Computed values

Q: What does HSE06@PBE give for monoclinic ZnCdMg2O4 (Pm, monoclinic)?
A: The calculated VBM–CBM gap is 3.0 eV.

Q: What does GAM give for InAl3N2As2 (R3m)?
A: The calculated VBM–CBM gap is 0.0 eV.

Task: estimate the hybrid DFT (HSE06) result for MgCu5S3Te3 (P3m1).
Answer: calculated VBM–CBM gap 0.0 eV

Q: What does PBEsol0 give for monoclinic GaCdAgTe2Se (Cc, monoclinic) (-1.5% biaxial strain in the (100) plane)?
A: The calculated VBM–CBM gap is 1.6 eV.

Q: What does HSE12 give for Pt2NiPdO8 (P-1)?
A: The calculated VBM–CBM gap is 2.2 eV.

Q: What does WC give for Tl4CdHgSe4 (P2/m)?
A: The calculated VBM–CBM gap is 0.2 eV.

Task: estimate the DFT-PBEsol result for trigonal Cd2BaP2 (P-3m1, trigonal).
Answer: calculated VBM–CBM gap 0.7 eV
In the lab, Cd2BaP2 (P-3m1) shows a band gap of 1.46 eV (powder, photoluminescence).

Task: estimate the DFT (r2SCAN) result for trigonal ordered Si0.5Ge0.125Sn0.375 (P3m1, trigonal) (+1.6% biaxial strain in the (0001) plane).
Answer: calculated VBM–CBM gap 0.0 eV

Task: estimate the DFT-PBEsol result for rhombohedral CuAuSO (R3m, rhombohedral) (on the lattice of LaCuSO).
Answer: calculated VBM–CBM gap 0.0 eV

Q: What does QSGW give for chalcopyrite MgSiAs2 (+1.5% shear strain between [100] and [001])?
A: The calculated VBM–CBM gap is 2.0 eV.
Experimentally, unstrained MgSiAs2 (I-42d) has a band gap of 1.83 eV.

Task: estimate the DFT-PBEsol result for tetragonal LiNaFr2Se2 (P-4m2, tetragonal) (+3% uniaxial strain along [100]).
Answer: calculated VBM–CBM gap 1.8 eV

Task: estimate the DFT-PBEsol result for rhombohedral Al4CuPd2 (R-3m, rhombohedral).
Answer: calculated VBM–CBM gap 0.0 eV